formula & space group & system & functional & remark & result & measured \\
\hline
Cr(BF4)F & C2/c & - & HSE06 & - & computed bandgap energy 4.26 eV & - \\
(171) La2Sn5 surface & Cmmm & - & r²SCAN & - & γ_surf 0.62 J/m² & - \\
(11-1) ZnTiNb2O8 surface & P2 & - & r²SCAN & - & γ_surf 1.04 J/m² & - \\
K2NiF4-type dicalcium germanate & - & - & HSE06 & - & heat of formation -2.52 eV per atom & - \\
(201) ScRhGe surface & Pnma & - & r²SCAN & - & γ_surf 1.70 J/m² & - \\
Sc5Ga2Sb & Cmcm & - & r²SCAN & - & bulk elastic modulus 78 GPa & - \\
CdBe4Te5 & I-4 & - & G0W0@r2SCAN (with r2SCAN's spin-orbit coupling added) & - & computed direct bandgap E_g,dir (G0W0 with SOC) 3.69 eV; lowest direct bandgap relative to the fundamental bandgap (one-shot GW with spin-orbit interaction) 0.64 eV & - \\
Zr3ZnN & Cmcm & - & r²SCAN & - & ΔE for the lowest-energy site swap of two unlike atoms 3.36 eV & - \\
RhAsTe & P213 & H_i center & the study of a defect (r2SCAN+rVV10, against HSE06's band edges) & - & defect formation energy at mid-gap under the most favorable growth conditions 1.44 eV & - \\
(21-31) Er3CuAl3Si2 surface & P-62m & - & LDA & - & γ_surf 1.61 J/m² & - \\
ordered BaSr0.125Ca0.875MoF7 & P1 & - & r2SCAN+U & the magnetic order is undecided & magnetization M 0.30 μB per atom & - \\
Mg3SeS2 & Cc & - & r²SCAN & - & bulk elastic modulus 56 GPa & - \\
ScInSe3 & Cmc21 & (010) surface & r2SCAN+rVV10 & - & ionization energy 6.29 eV & - \\
(112) CsAu2Bi2 surface & I4/mmm & - & r2SCAN+rVV10 & - & γ_surf 0.31 J/m² & - \\
AgAsO3 & R-3 & - & r2SCAN+rVV10 & - & volume per atom 11.8 A^3/atom & AgAsO3 (Pca21): volume = 13.57 Å³/atom (diffraction) \\
(010) β-molybdenum monoboride surface & - & - & the study of adsorption in HSE06+D4 (starting from r2SCAN's structures) & - & ΔE_ads(CO) at the HSE06-D4 level -1.894 eV & - \\